At the vdW-DF-cx level, Sn3SiGe2 (Imm2, No. 44) shows a density of states within about 0.4 eV of the Fermi level of 0.131 states/eV per atom. According to GGA-PBE, B substituting for C (site 1 of 3) in Nb3W3C5 (Cm, No. 8) (with 6.67% boron) has a density of states within about 0.4 eV of the Fermi level of 0.416 states/eV per atom. According to GGA-PBE, Sn substituting for Si in NaAlSi (Cmme) (under -1% of biaxial strain in the (110) plane, 1 in 8) has a density of states within about 0.4 eV of the Fermi level of 0.159 states/eV per atom. At the PET-MAD-S 1.6 (machine-learned potential) level, YSc4AlN6 (C2/m, No. 12) shows a bulk modulus of 189 GPa. According to GGA-PBE, the (001) surface of Ir2Co3 (Immm) (19.4 Å film) has a work function of 4.87 eV. According to r²SCAN, V substituting for Se in MgSeO4 (Cmcm) (1 in 6) has a net spin moment of the cell of 1 μB and a largest spin moment on one atom of 0.217 μB. According to PET-MAD-S 1.6 (machine-learned potential), YCl3 (Pm-3m, No. 221) has a volume of 36.6 Å³ per atom. As measured, YCl3 (C2/m) has a volume of 31.05 Å³/atom (diffraction). According to GGA-PBE, P substituting for N (next to 3 Hf and 3 Nb) in Hf2Zr2NbN5 (R3m, No. 160) (sublattice concentration 1/20) has a lattice constant a of 3.237 Å, a lattice constant c of 39.73 Å, a mean distance from the doped site to its 6 nearest neighbours of 2.463 Å and a change in volume per atom of 2.632 %. At the WC level, the (110) surface of AuIn (P4/mmm) (15.6 Å film) (remark: doubtful: it includes the strain energy of another functional's geometry) shows a surface energy of 0.48 J/m². According to GGA-PBE, MnFe (P4/mmm, No. 123) (remark: doubtful) has a volume of 10.5 Å³ per atom. At the HSE06+D3(BJ) level, the (010) surface of SnGeN2 (Ima2) (3.8 Å film) shows a calculated band gap of 1.77 eV. At the GGA-PBE level, a (100)-oriented CaFe2PAs surface (I4mm, No. 107) (d_slab = 7.8 Å) (remark: doubtful) shows a density of states within about 0.2 eV of the Fermi level of 1.139 states/eV per atom. At the LDA level, the (001) surface of YP (Fm-3m) (16.8 Å film) shows a surface energy of 0.93 J/m². According to LDA, Hf2Ge (I4/mcm, No. 140) (-2% biaxial strain in the (001) plane) has a density of states within about 0.4 eV of the Fermi level of 0.497 states/eV per atom. According to GGA-PBE, Au substituting for Pd in LaPd2As2 (I4/mmm, No. 139) (sublattice concentration 1/10) has a density of states within about 0.4 eV of the Fermi level of 0.385 states/eV per atom. At the r²SCAN level, a (10-10)-oriented wurtzite SiC surface (8.0-Å-thick slab passivated with hydrogen) shows an electron affinity of 1.80 eV. According to rev-vdW-DF2, CuO (P42/mmc, No. 131) has a density of states within about 0.2 eV of the Fermi level of 0.546 states/eV per atom and a mean Fermi velocity of 3.016 10⁵ m/s. According to r²SCAN, La substituting for Y in YB6 (Pm-3m, No. 221) (sublattice concentration 1/8) has a density of states within about 0.4 eV of the Fermi level of 0.121 states/eV per atom. According to r²SCAN, Na2GeS3 (Cmc21, No. 36) has a hole mass (harmonic mean over directions) of 1.361 m_e. At the r²SCAN level, Ga5Al2Sb7 (Imm2, No. 44) shows a lattice constant a of 4.352 Å, a lattice constant b of 30.41 Å and a lattice constant c of 6.141 Å. According to PBE+D3(BJ), neutral interstitial Se in ordered W0.25Mo0.75Se2 (P-6m2, No. 187) (pure-element reservoirs, 36-atom supercell) has a defect formation energy of 2.38 eV. At the GGA-PBEsol level, a (010)-oriented In4AlGaAs6 surface (Cm, No. 8) (d_slab = 18.9 Å) shows a surface energy of 0.58 J/m². According to RPBE, TaVN2 (P-6, No. 174) has a density of states within about 0.4 eV of the Fermi level of 0.249 states/eV per atom. At the GGA-PBEsol level, a (11-20)-oriented AuGaSeTe surface (R3m, No. 160) (d_slab = 6.4 Å) shows a surface energy of 0.21 J/m². According to revPBE+D3(BJ), zinc-blende AlAs (F-43m, No. 216) has a volume of 22.4 Å³ per atom. Measurements on it find a volume of 22.67 Å³/atom (diffraction). According to GGA-PBE, a (11-20)-oriented ordered Cd0.4Zn0.6S surface (R3m, No. 160) (d_slab = 4.0 Å) has an ionization potential of 6.11 eV. At the GGA-PBEsol level, In substituting for Sn in KRbSn2O3 (R-3m) (1 in 8) (remark: doubtful) shows a net spin moment of the cell of 0.407 μB and a largest spin moment on one atom of 0.081 μB. At the GGA-PBEsol level, a neutral Bi-site vacancy in half-Heusler LiMgBi (24-atom simulation cell) (remark: doubtful) shows a net spin moment of the cell of 0.105 μB and a largest spin moment on one atom of 0.005 μB. At the PBEsol+D3(BJ) level, a freestanding sheet of Sb2Te3 (R-3m, No. 166) (1-layer) shows an ionization potential of 4.79 eV. At the r²SCAN level, a neutral O-site vacancy (next to 1 Ga and 2 Sc) in GaScO3 (Cm, No. 8) (30-atom simulation cell) shows a calculated widest gap near the Fermi level of 2.296 eV and a calculated gap between filled and empty levels of 2.296 eV. According to GGA-PBE, Ni substituting for Li (site 2 of 2) in Li2ZrTeO6 (R3, No. 146) (sublattice concentration 1/8) has a substitution energy of 3.79 eV. According to optB88-vdW, a freestanding sheet of SnPtSe4 (C2/m, No. 12) (1-layer) has an ionization potential of 5.78 eV.